{"compound": "Hg1 Pd3", "space_group": "#221", "method": "PBE", "V/N [Å3/atom]": 16.7}
{"compound": "Ni1 Se4 Sm2", "space_group": "#227", "method": "PBE", "V/N [Å3/atom]": 27.5}
{"compound": "Pb1 S2 Ta1", "space_group": "#194", "method": "LDA", "V/N [Å3/atom]": 20.8}
{"compound": "SiBr4", "space_group": "P-43m", "measured": "SiBr4 (P21/c): volume = 33.91 Å³/atom (147 K, diffraction)", "method": "rev-vdW-DF2", "V/N [Å3/atom]": 35.3}
{"compound": "Nb1 P1 Se10 Ta2", "space_group": "#25", "method": "SevenNet-l3i5 (machine-learned potential)", "V/N [Å3/atom]": 26.5}
{"compound": "Cd1 In2 Se2 Te2", "space_group": "#5", "method": "PBE", "V/N [Å3/atom]": 33.9}
{"compound": "Hf1 Si2 Ta2 V1", "space_group": "#38", "system": "under 6 GPa", "method": "rSCAN", "V/N [Å3/atom]": 15.6}
{"compound": "Au4 P4 Pb1 Sn1", "space_group": "#38", "method": "PBE", "V/N [Å3/atom]": 21.5}
{"compound": "Hf5 Li1", "space_group": "#189", "method": "SevenNet-0 (machine-learned potential)", "V/N [Å3/atom]": 21.0}
{"compound": "Si-II", "system": "uniaxially strained by +4.5% along [110]", "measured": "unstrained Si (Fd-3m): volume = 20.02 Å³/atom (298 K, diffraction)", "method": "MACE-MPA-0 (machine-learned potential)", "V/N [Å3/atom]": 15.5}
{"compound": "Ir2NiCuAl4", "space_group": "Cmmm", "system": "+2.4% uniaxial strain along [010]", "method": "LDA", "V/N [Å3/atom]": 12.6}
{"compound": "Mn1 O2 S2 V1", "space_group": "#6", "system": "under 8 GPa", "method": "r2SCAN", "remark": "doubtful", "V/N [Å3/atom]": 12.8}
{"compound": "Co5 Fe12 Tm2", "space_group": "#166", "method": "PBE", "V/N [Å3/atom]": 13.2}
{"compound": "CoZnO2", "space_group": "P3m1", "system": "-2% biaxial strain in the (0001) plane", "method": "LDA", "remark": "not the ground state", "V/N [Å3/atom]": 10.8}
{"compound": "thortveitite-type In₂Ge₂O₇", "space_group": "#12", "system": "ε_biax = +1.2% in the (010) plane", "measured": "unstrained In2Ge2O7 (C2/m): volume = 12.73 Å³/atom (300 K, diffraction)", "method": "PBE", "V/N [Å3/atom]": 13.6}
{"compound": "Mo5 N8 W3", "space_group": "#8", "system": "uniaxially strained by +1% along [001]", "method": "PET-OMat-S (machine-learned potential)", "V/N [Å3/atom]": 10.2}
{"compound": "Al1 B3 N4", "space_group": "#44", "method": "PBE+D3(BJ)", "V/N [Å3/atom]": 9.9}
{"compound": "C3 Sm2 V17", "space_group": "#166", "method": "PBE", "V/N [Å3/atom]": 14.4}
{"compound": "SnGeSb4S8", "space_group": "P1", "method": "PBE", "V/N [Å3/atom]": 29.3}
{"compound": "tetragonal La₂CoO₄", "space_group": "#139", "system": "in the ferromagnetic phase", "measured": "La2CoO4 (Cmce): volume = 13.50 Å³/atom (diffraction)", "method": "PBEsol", "V/N [Å3/atom]": 12.9}
{"compound": "Pt1 Si1 Ti1", "space_group": "#62", "method": "PBEsol", "V/N [Å3/atom]": 14.5}
{"compound": "fluorite-type CoSi₂", "measured": "volume = 12.87 Å³/atom (diffraction)", "method": "PBE", "V/N [Å3/atom]": 13.0}
{"compound": "PdNi3Ge4", "space_group": "Pm", "method": "PBE", "V/N [Å3/atom]": 14.7}
{"compound": "λ-Ta₂O₅", "space_group": "#55", "system": "under 10 GPa", "measured": "Ta2O5 (Pmmm) at ambient pressure: volume = 12.73 Å³/atom (diffraction)", "method": "PBE", "V/N [Å3/atom]": 11.8}